crystal & space group & system & theory & result & experiment \\
\hline
orthorhombic VSi$_2$ & Fddd & - & r2SCAN & theoretical density 4.74 g cm⁻³; formation energy with respect to competing phases 25 meV per atom; cohesive energy (E$_{coh}$) 5.11 eV per atom; N(E$_F$) 0.43 per eV per atom & VSi2 (C40, P6222): density = 4.71 g/cm³ (calculated from X-ray cell) \\
rhombohedral Li$_2$MgSe$_2$ & R3m & - & r²SCAN+rVV10 & bulk modulus B 36 GPa & - \\
tetragonal ordered Cd$_{0.5}$Zn$_{0.5}$S & I-42d & - & DD-RSH-CAM with spin-orbit coupling & calculated minimum direct energy gap less the fundamental gap with the dielectric-dependent range-separated hybrid DD-RSH-CAM 0.00 eV & - \\
orthorhombic CaMg$_2$WN$_4$ (010) surface & Pmn2$_1$ & - & r2SCAN & E$_{vac}$ − E$_{VBM}$ 4.6 eV & - \\
rhombohedral Pb$_3$Bi$_4$O$_9$ & R3 & temperature: 300 & Boltzmann equation in PET-MAD, on a structure that the potential relaxed and DFT didn't & mean relative phonon linewidth at room temperature (BTE, machine-learning potential) 12.79 % & - \\
tetragonal Ag₂ZnGeS₄ & #111 & temperature: 900, bands: hse06, carriers: holes, doping: 19 & AMSET without the carriers' screening of phonons (r²SCAN's bands fitted to HSE06's, with spin-orbit coupling) & hole mobility at 900 K (AMSET) 3 cm2/V·s; second-best-axis μ$_p$ at 900 K computed with AMSET 3 cm2/V·s; ratio of POP to total scattering rate for holes in the pristine crystal at T = 900 K 88 %; 1/τ$_{POP}$ (holes, pure crystal, 900 K) 339.7 per ps; hole mobility at p = 10¹⁹ cm⁻³ and 900 K (AMSET) 2 cm2/V·s; AMSET electrical conductivity at 900 K for a hole concentration of 10¹⁹ cm⁻³ 4 S/cm & - \\
orthorhombic La$_3$GaO$_6$ (131) surface & Cmc2$_1$ & - & r2SCAN & surface energy σ 1.1 J/m2 & - \\
rhombohedral KTmS$_2$ & R-3m & - & r²SCAN+rVV10 & volume per atom 25 Å³/atom & volume = 24.92 Å³/atom (293 K, diffraction) \\